According to DFT (PBEsol), tetragonal Co2LaBGe in #107 has a compression modulus of 123 GPa.
According to DFT (PBEsol), tetragonal intermetallic Sc6PdAuIn4 in #139 has a compression modulus of 84 GPa.
At the SevenNet-0 (machine-learned potential) level, tetragonal LiNaSeO4 in #82 shows a compression modulus of 31 GPa.
According to DFT (PBEsol), Mg9InGa2 in P4/mmm has a compression modulus of 44 GPa.
According to MACE-MPA-0+D3(BJ) (machine-learned potential), trigonal ordered In0.5Ga0.5S0.75Te0.25 in #156 has a compression modulus of 36 GPa.
At the rVV10 level, AuSeCl in P-1 shows a compression modulus of 23 GPa.
According to PET-MAD-S 1.6 (machine-learned potential), rhombohedral TlPF6 in #148 has a compression modulus of 21 GPa.
According to HSE06 hybrid DFT, tetragonal nickel indium telluride Ni5InTe in #123 has a compression modulus of 150 GPa.
According to PET-MAD-S 1.6 (machine-learned potential), cubic Ca2NF in #227 has a compression modulus of 73 GPa.
According to PET-OMAD-S (machine-learned potential), tetragonal MgSO4 in #141 has a compression modulus of 94 GPa. Experimentally, MgSO4 (Cmcm) has a bulk modulus of 64.11 GPa (neutron powder diffraction to 6.4 GPa at room temperature).
According to SevenNet-l3i5 (machine-learned potential), LiNbO3-type TiMgO3 in #161 has a compression modulus of 154 GPa. In experiments on TiMgO3 (R-3), the bulk modulus is 161 GPa (single crystal, high-pressure single-crystal X-ray diffraction).
At the BEEF-vdW level, trigonal intermetallic BaScHg2Al2 in #164 shows a compression modulus of 49 GPa.